Within DFT (LDA), hP12-tungsten diboride (P6_3/mmc, #194) is found to have a calculated band-gap energy of 0.00 eV. Measurements on WB2 (P63/mmc) find a band gap of 0 eV (metallic, no gap). Within DFT-PBEsol, V2Co3Cu (Amm2) is found to have a mean atomic volume of 11.2 A^3/atom. the strontium niobium nitride Sr3NbN3 (Cmcm, #63) (in the Ca3NbN3 lattice) was studied in SCAN0, where its calculated band-gap energy equals 2.33 eV. Within PET-MAD-S 1.6 (machine-learned potential), the magnesium mercury sulfide Mg2Hg3S5 (I-4m2, #119) is found to have a formation energy of -0.80 eV per atom. Within PET-OMat-S (machine-learned potential), V2WS4Te2 (P3m1, #156) (remark: doubtful: it includes the strain energy of another functional's geometry) is found to have a formation energy of -0.55 eV per atom. Within DFT-PBEsol, the strontium manganese iridium arsenide SrMnIrAs2 (F222, #22) is found to have a D_calc of 8.366 g cm⁻³, an avg. NN distance r_NN of 2.599 Å, a length of lattice vector a of 5.596 Å, a b-axis length of 5.598 Å, a unit-cell edge length c of 12.28 Å and an average of the 4 shortest interatomic distances from the Ir site of 2.437 Å. Hf2Zr2N3 (R3m) (+0.8% uniaxial strain along [0001]) was studied in PET-MAD-S 1.6 (machine-learned potential), where its mean atomic volume equals 13.6 A^3/atom. LaF3 (lanthanum trifluoride) (P6_3/m, #176) was studied in HSE06+BSE (remark: doubtful), where its binding energy E_b of the lowest-energy direct exciton equals 2.450 eV, its photon energy of the first optically allowed exciton resonance equals 7.596 eV and its n at 589 nm including e–h interaction equals 1.554. Experimentally, LaF3 (P-3c1) has a refractive index of 1.639 (single crystal, at 325 nm, 300 K). HgBe3S3Te (R3m, #160) was studied in DFT-PBEsol, where its formation energy equals -0.69 eV per atom. alpha-tellurium dioxide (+3% isotropic strain within the (001) plane) was studied in DFT-r2SCAN (remark: doubtful: two programs disagree under PBEsol), where its hole eff. mass (directional harmonic avg.) equals 3.726 m₀. Within optB86b-vdW, intermetallic CoCu (Pm-3m, #221) is found to have a magnetic moment of 0.72 μ_B/atom. Within DFT-r2SCAN, the zirconium oxide Zr2O (P4_2/mnm, #136) is found to have a N(E) within ~0.2 eV of E_F of 0.460 states/eV per atom.